We ran GGA-PBEsol on Cu5FCl4 (I4/mmm, #139) and found that its ΔH_f is -0.35 eV/atom.
We ran PBEsol+SOC on Al4Ir2Fe (I4/mmm, #139) (using the FeCo2Al4 cell parameters) and found that its total magnetic moment per atom is 0.00 Bohr magnetons per atom.
When alpha-caesium lead chloride is calculated with GLLB-SC, the calculated bandgap is 3.58 eV.
We ran vdW-DF-cx on ZrNb2Ti3Ge2Si (Amm2) (+1.2% biaxial strain in the (010) plane) and found that its density of states within about 0.2 eV of the Fermi energy is 0.347 states/eV per atom.
Experiment gives unstrained NbS (NiAs type, P63/mmc) a = 3.32, c = 6.46 Å. We ran r²SCAN on NiAs-type NbS (P63/mmc) (+1.5% uniaxial strain along [1-100]) and found that its cell parameter a is 3.329 Å, its c-axis lattice parameter is 6.611 Å, its ρ_calc is 6.611 g/cm3, its ⟨d_NN⟩ is 2.526 Å, its smallest first-neighbour distance of sulfur is 2.526 Å and its first-shell S bond distance (max.) is 2.530 Å.
When ErPtO2 (R-3m) (on the lattice of ErNiO2) is calculated with TM, the largest single-site spin moment (m_max) is 2.866 μ_B.
We ran GGA-PBEsol on SnNiAu2 (P4/mmm, #123) and found that its bulk modulus B_0 is 149 GPa.
We ran GGA-PBEsol on In2Zn5S8 (I-4m2, #119) and found that its cell volume per atom is 21.1 Å³/atom.
When NiCo2Fe5 (R3m, #160) is calculated with r²SCAN, the cell parameter a is 4.013 Å, the c-axis lattice parameter is 19.71 Å, the ρ_calc is 8.259 g/cm3 and the ⟨d_NN⟩ is 2.439 Å.
We ran GGA-PBEsol on Al5Co4Mo (P4/mmm, #123) and found that its elastic stiffness constant C33 is 254.0 GPa, its elastic stiffness constant C44 is 143.2 GPa, its Poisson's ratio (Hill) is 0.288, its isotropic aggregate V_P is 7.004 km/s, its polycrystalline shear wave velocity is 3.819 km/s and its θ_D from the mean sound velocity is 554.5 K.
We ran PET-OMat-S (machine-learned potential) on TaMo3Ni2Co2 (Fmm2) and found that its bulk modulus B_0 is 227 GPa.
When C7H4BrNS (P2_1, #4) (at p = 1.5 GPa) is calculated with r2SCAN+rVV10, the calculated bandgap is 2.59 eV.
We ran MACE-MPA-0 (machine-learned potential) on CuAuSrGe2 (I-4m2, #119) (remark: without LO-TO splitting) and found that its highest optical phonon frequency at Γ is 194 cm^-1.
We ran PBE0 on GeI3F (Pnma) (at 4.5 GPa) and found that its calculated bandgap is 3.33 eV.
In the lab, C6Al2Cl10N2S4 (P-1) at ambient pressure shows a volume of 22.63 Å³/atom (293 K, diffraction). When C6Al2Cl10N2S4 (P-1, #2) (at p = 3 GPa) is calculated with r2SCAN+D3(BJ), the cell volume per atom is 18.8 Å³/atom.
When Bi2CdMgNaCs (Pmm2, #25) is calculated with GGA-PBEsol, the cell volume per atom is 35.1 Å³/atom.